First-principles data

formula  symmetry  theory  remark  calculated band gap [eV]  lab value
LiCaIrH6  P3m1  r2SCAN meta-GGA  -  3.88  -
Ra2PdZrO6  Fm-3m  HSE06 hybrid DFT  -  2.56  -
Te3Cl2  C222_1  r2SCAN+D4  -  0.44  Te3Cl2 (phase not stated): band gap 1.52 eV (single crystal, 300 K, direct, optical absorption)
CdCN2  P6_3/mmc  HSE06 hybrid DFT  -  3.38  -
Sr2PbSe3  P-3m1  HSE06 hybrid DFT  -  2.36  -
NaMn2SbSe  I4mm  r2SCAN meta-GGA  -  0.70  -
KBa4Mg2Al3Bi  P-6m2  r2SCAN meta-GGA  -  0.00  -
M'-TbTaO4  -  HSE06 hybrid DFT  4f levels left out  5.68  TbTaO4 (C2/c): band gap 4.0 eV (optical transmittance)
PbP2O7  P2_12_12_1  r2SCAN meta-GGA  -  2.27  -
NaVWO6  Ima2  HSE06 hybrid DFT  -  3.49  -
Ni6SbTe2  I4mm  r2SCAN meta-GGA  -  0.00  -
Ti2ZnC  R-3m  DFT (PBEsol)  -  0.00  -
Li5CuI3Br3  P31m  HSE06 hybrid DFT  -  4.28  -
SrThO3  R3c  HSE06 hybrid DFT  -  5.16  -
Na3CrO3F3  R3  r2SCAN+rVV10  -  2.80  -
Hf4TiSi3O16  Cm  r2SCAN+rVV10  -  4.56  -